{"formula": "MgMnS2", "sg": "Cm, No. 8", "xc": "DFT-PBE", "remark": "not the ground state", "magnetic moment [μB/atom]": 1.25}
{"formula": "Hf2WTaO8", "sg": "Cmmm", "xc": "DFT-PBE", "remark": "doubtful", "density of states N(E) averaged over approximately E_F ± 0.4 eV [states/eV per atom]": 0.500}
{"formula": "Pb2InNbO6", "sg": "Amm2", "xc": "DFT-HSE06", "computed E_g^dir [eV]": 3.974}
{"formula": "MgS4SeZn4", "sg": "R3m, No. 160", "xc": "DFT-PBEsol", "average volume per atom [Å^3/atom]": 20.5}
{"formula": "O4TiV", "sg": "I-4m2, No. 119", "xc": "PET-OMat-S (machine-learned potential)", "average volume per atom [Å^3/atom]": 11.6}
{"formula": "Si4TiV", "sg": "P2/c, No. 13", "xc": "DFT-r2SCAN", "shortest Ti–X distance (X in the first shell) [Å]": 2.533, "distance from Ti to its farthest first-shell neighbor [Å]": 2.743}
{"formula": "B2NP", "sg": "R3m, No. 160", "case": "ε_biax = +2% in the (0001) plane", "xc": "PET-MAD-S 1.6 (machine-learned potential)", "lowest optical-branch frequency at the BZ center (negative for an imaginary mode) [cm^-1]": 309.1}
{"formula": "SeTeW", "case": "sheet, +2% in-plane biaxial strain", "xc": "r2SCAN+D3(BJ)", "remark": "doubtful", "conduction band minimum below the vacuum level [eV]": 4.31}
{"formula": "Cl6MnTi", "case": "sheet, +1.2% in-plane biaxial strain", "xc": "DFT-PBEsol", "average nearest-neighbor distance [Å]": 2.365, "thickness between the outermost atoms [Å]": 2.722, "shortest Ti–X distance (X in the first shell) [Å]": 2.349, "distance from Ti to its farthest first-shell neighbor [Å]": 2.349}
{"formula": "MoS4W", "sg": "R3m, No. 160", "xc": "GFN1-xTB (tight binding)", "remark": "doubtful: it relaxed to a cell whose proportions differ from the given one's by over 8%", "average volume per atom [Å^3/atom]": 17.2}
{"formula": "cubic cesium antimonide", "xc": "DFT (LDA)", "electron effective mass [mₑ]": 0.15}
{"formula": "CCrMo3N3", "sg": "Pm, No. 6", "case": "at a pressure of 3 GPa", "xc": "DFT-PBE", "average volume per atom [Å^3/atom]": 9.7}
{"formula": "hexagonal zinc indium sulfide", "sg": "P63mc, No. 186", "xc": "r2SCAN+rVV10", "lowest optical-branch frequency at the BZ center (negative for an imaginary mode) [cm^-1]": 19.40}
{"formula": "GeHgS2", "sg": "P-6m2, No. 187", "case": "constrained to the HgSnS2 lattice", "xc": "rev-vdW-DF2", "average nearest-neighbor distance [Å]": 2.526, "mean Ge-site bond distance (CN = 3) [Å]": 2.591}
{"formula": "Al2Co2Ti", "sg": "I4/mmm, No. 139", "case": "ε_biax = +2% in the (001) plane", "xc": "DFT-PBE", "a-axis length [Å]": 2.846, "c [Å]": 16.70, "theoretical density [g/cc]": 5.394, "average nearest-neighbor distance [Å]": 2.542, "shortest Co–X distance (X in the first shell) [Å]": 2.437, "distance from Co to its farthest first-shell neighbor [Å]": 2.853}
{"formula": "VI2", "sg": "P-3m1", "xc": "PBE+D3(BJ)", "bulk modulus [GPa]": 23, "observed": "bulk modulus 27.4 GPa"}
{"formula": "Ti3V3C2N4", "sg": "C2/m", "case": "+1.2% biaxial strain in the (001) plane", "xc": "DFT-PBE", "a-axis length [Å]": 10.02, "b-axis length [Å]": 3.011, "c [Å]": 8.354, "theoretical density [g/cc]": 5.481, "average nearest-neighbor distance [Å]": 2.043, "shortest Ti–X distance (X in the first shell) [Å]": 2.048}
{"formula": "CCr2N2Nb", "sg": "P3m1, No. 156", "case": "constrained to the NbW2CN2 lattice", "xc": "DFT-PBE", "remark": "doubtful", "average nearest-neighbor distance [Å]": 2.174, "mean Cr-site bond distance (CN = 6) [Å]": 2.153}
{"formula": "MnS8Ta4", "sg": "P63/mmc, No. 194", "case": "+4.5% [1-100]/[11-20] shear strain", "xc": "DFT-PBEsol", "remark": "not the ground state", "magnetic moment [μB/atom]": 0.26}
{"formula": "NaNO2", "sg": "Imm2", "case": "+1.6% uniaxial strain along [010]", "xc": "DFT-PBEsol", "distance from N to its farthest first-shell neighbor [Å]": 1.263, "mean strain normal to the load axis [%]": -0.541}
{"formula": "C4W3Zr", "sg": "R-3m, No. 166", "case": "constrained to the ZrNb3C4 lattice", "xc": "DFT-PBE", "density of states N(E) averaged over approximately E_F ± 0.2 eV [states/eV per atom]": 0.449}
{"formula": "As2Ga3P", "sg": "P3m1, No. 156", "case": "P3m1 site ordering, fraction of unlike pairs = 17%", "xc": "DFT-PBEsol", "theoretical density [g/cc]": 4.957, "average nearest-neighbor distance [Å]": 2.405, "a-axis length [Å]": 3.936, "c [Å]": 19.47}
{"formula": "IO3", "case": "sheet", "xc": "HSE06@PBE", "conduction band minimum below the vacuum level [eV]": 5.91}
{"formula": "As3Hg4Rb", "sg": "P4/mmm, No. 123", "case": "constrained to the CsHg4As3 lattice", "xc": "DFT-PBE", "computed band gap [eV]": 0.00}
{"formula": "AgORb", "sg": "I4/mmm, No. 139", "case": "ε_biax = -0.5% in the (001) plane", "xc": "DFT-r2SCAN", "electron effective mass [mₑ]": 0.57}
{"formula": "N6Ti5Zr", "sg": "C2/m, No. 12", "case": "ε_biax = +2% in the (001) plane", "xc": "GFN1-xTB (tight binding)", "average volume per atom [Å^3/atom]": 9.5}
{"formula": "Co3Fe4Rh", "sg": "P4/mmm, No. 123", "case": "at a pressure of 6 GPa", "xc": "DFT-PBEsol", "a-axis length [Å]": 3.979, "c [Å]": 5.681, "theoretical density [g/cc]": 9.288, "average nearest-neighbor distance [Å]": 2.427, "shortest Fe–X distance (X in the first shell) [Å]": 2.410, "distance from Fe to its farthest first-shell neighbor [Å]": 2.962}
{"formula": "AsAuBrIn", "sg": "P3m1, No. 156", "xc": "PBE+D3(BJ)", "density of states N(E) averaged over approximately E_F ± 0.2 eV [states/eV per atom]": 0.504, "mean magnitude of the group velocity on the Fermi surface [10⁵ m/s]": 3.454}
{"formula": "Bi2SeTe", "sg": "P3m1, No. 156", "xc": "GFN1-xTB (tight binding)", "shear modulus (VRH average) [GPa]": 17.79, "VRH-averaged elastic modulus E [GPa]": 48.80, "elastic stiffness c11 [GPa]": 93.51, "elastic stiffness c12 [GPa]": 46.83, "elastic stiffness c13 [GPa]": 54.63, "elastic stiffness c33 [GPa]": 74.07}
{"formula": "HgLi4Na2Pb", "sg": "P4/mmm, No. 123", "case": "ε_biax = +0.8% in the (001) plane", "xc": "DFT-PBEsol", "average volume per atom [Å^3/atom]": 20.9}
{"formula": "tin carbide", "sg": "P3m1, No. 156", "xc": "PET-OMAD-S (machine-learned potential)", "formation energy per atom [eV/atom]": 0.75}
{"formula": "SiC", "sg": "P63mc", "xc": "DFT-PBEsol", "formation energy per atom [eV/atom]": -0.27, "observed": "SiC (F-43m): formation enthalpy -73.19 kJ/mol (298.15 K)"}